First-principles data

crystal; space group; system; theory; atomic volume [Å3/atom]; expt.
Hf4ZnGaN2; P-6m2, No. 187; -; mBEEF; 15.1; -
trüstedtite (trinickel tetraselenide); -; +1% biaxial strain in the (001) plane; DFT (PBEsol); 17.1; unstrained Ni3Se4 (C2/m): volume = 16.79 Å³/atom (diffraction)
Si6C5Sn; P3m1, No. 156; at 1.5 GPa; r²SCAN+rVV10; 12.5; -
ScAgSe2; P-421m, No. 113; -; DFT (PBEsol); 21.0; -
titanium orthosilicate; Pmmm, No. 47; -; rigid-ion Morse (force field); 9.4; -
PtC2O4; P21/c; -; DFT (LDA); 11.7; -
NaGaGeO4; I-4, No. 82; -; DFT (r2SCAN); 14.3; -
NaCl-type mercury(II) selenide; -; at 4.5 GPa; optB88-vdW; 22.8; HgSe (F-43m) at ambient pressure: volume = 28.07 Å³/atom (diffraction)
Cr3In; Pm-3n, No. 223; -; DFT (PBEsol); 13.2; -
Ca2CoZn2; Immm, No. 71; -; PET-OMat-S (machine-learned potential); 21.7; -
Cs3NaSe4; Immm; -; PBEsol+D3(BJ); 36.4; -
Cr3Au; Pm-3n, No. 223; -; BEEF-vdW; 13.2; -